{"compound": "cubic perovskite OsBaO3", "system": "16 GPa", "method": "DFT-LDA", "remark": "without LO-TO splitting", "highest-frequency Γ mode without LO–TO splitting [1/cm]": 723}
{"compound": "KLiO", "space_group": "F-43m", "method": "HSE", "volume [Å3/atom]": 16.2}
{"compound": "Ru2MoZr3", "space_group": "P4/mmm, #123", "method": "LAK", "remark": "doubtful: it includes the strain energy of another functional's geometry", "heat of formation [eV atom⁻¹]": -0.45}
{"compound": "Al3PAsSb", "space_group": "C2221, #20", "method": "PBE0+SOC", "volume [Å3/atom]": 23.9}
{"compound": "WRu4Al3", "space_group": "I4/mmm", "method": "GGA-PBEsol", "density of states N(E) averaged over approximately E_F ± 0.2 eV [states/eV per atom]": 0.342}
{"compound": "CdSnO3", "space_group": "R3c", "method": "GGA-PBEsol", "m_e* [m0]": 0.15}
{"compound": "NaGeAs", "space_group": "P63mc", "method": "GGA-PBEsol", "shear modulus (VRH average) [GPa]": 23.73, "Hill-averaged Young's modulus [GPa]": 58.67, "second-order elastic constant C11 [GPa]": 91.29, "second-order elastic constant C12 [GPa]": 20.86, "second-order elastic constant C13 [GPa]": 17.95}
{"compound": "chalcopyrite SnZnAs2", "system": "uniaxial [001] strain of -1.6%", "method": "HSE", "calculated minimum vertical band gap [eV]": 0.626, "strain energy [meV per atom]": 1.271, "σ (uniaxial, tension positive) [GPa]": -0.998, "experiment": "unstrained SnZnAs2 (I-42d): band gap = 0.7 eV"}
{"compound": "TiO2(B)", "space_group": "C2/m, #12", "system": "uniaxial [010] strain of +0.5%", "method": "Buckingham (force field)", "strain energy [meV per atom]": 0.280, "σ (uniaxial, tension positive) [GPa]": 1.469}
{"compound": "TaNi3Al2", "space_group": "P4/mmm", "system": "on the lattice of TaIr3Al2", "method": "HSE", "calculated E_gap [eV]": 0.00}
{"compound": "Co2RhTi", "space_group": "P4/mmm, #123", "method": "HSE", "calculated E_gap [eV]": 0.00}
{"compound": "TiHf3O8", "space_group": "C2/m, #12", "system": "(001) in-plane biaxial strain of -2.4%, no out-of-plane cell relaxation", "method": "r²SCAN+D3(BJ)", "remark": "without LO-TO splitting", "highest-frequency Γ mode without LO–TO splitting [1/cm]": 861}
{"compound": "In2SbAlP3As", "space_group": "Pm, #6", "method": "WC", "calculated E_gap [eV]": 0.00}
{"compound": "Si2MoVN4", "space_group": "P3m1, #156", "method": "HSE", "density of states N(E) averaged over approximately E_F ± 0.2 eV [states/eV per atom]": 0.197}
{"compound": "Sn2InPd9", "space_group": "P-3m1, #164", "method": "r²SCAN", "volume [Å3/atom]": 16.0}
{"compound": "Ba2ZrSnO6", "space_group": "P4/mmm", "method": "GW (G0W0@PBEsol)", "calculated minimum vertical band gap [eV]": 4.251, "experiment": "BaZr0.5Sn0.5O3 (alloy, Pm-3m): band gap = 4.2 eV (UV-vis diffuse reflectance at room temperature)"}
{"compound": "Sn2Mg2SSe3", "space_group": "Pmm2, #25", "method": "MN15-L", "hole effective mass m_h* harmonically averaged over directions [m0]": 0.291}
{"compound": "V5RuGa2", "space_group": "P-4m2", "method": "DFT-LDA", "calculated E_gap [eV]": 0.00}
{"compound": "MnV2", "space_group": "I4/mmm, #139", "method": "HSE", "second-order elastic constant C13 [GPa]": 141.1, "second-order elastic constant C33 [GPa]": 452.9, "second-order elastic constant C44 [GPa]": 115.5, "VRH Poisson's ratio": 0.281, "longitudinal wave speed c_L in a polycrystal [km/s]": 7.621, "speed of sound (shear waves, polycrystal) [km/s]": 4.209}
{"compound": "ZnSr2Te2F2", "space_group": "P-4m2, #115", "system": "(100) in-plane biaxial strain of +3.6%, no out-of-plane cell relaxation", "method": "r²SCAN", "average nearest-neighbor distance [Å]": 2.603, "distance from tellurium to the closest atom in its first coordination shell [Å]": 2.703, "maximum first-shell bond length around tellurium [Å]": 2.739}
{"compound": "MgGa2SiN4", "space_group": "I-42m", "system": "-1.5% biaxial strain in the (001) plane", "method": "PET-MAD-S 1.6 (machine-learned potential)", "volume [Å3/atom]": 10.8}
{"compound": "PdTi3", "space_group": "Cmcm, #63", "method": "HSE", "heat of formation [eV atom⁻¹]": -0.30}
{"compound": "LiBa2AgSb2", "space_group": "P-6m2", "method": "PBE0-1/3", "calculated minimum vertical band gap [eV]": 2.270}
{"compound": "SiTe", "space_group": "P63/mmc, #194", "method": "r²SCAN-L", "remark": "doubtful: it includes the strain energy of another functional's geometry", "ΔE (vs. Cmc21 phase) [meV per atom]": 405.6}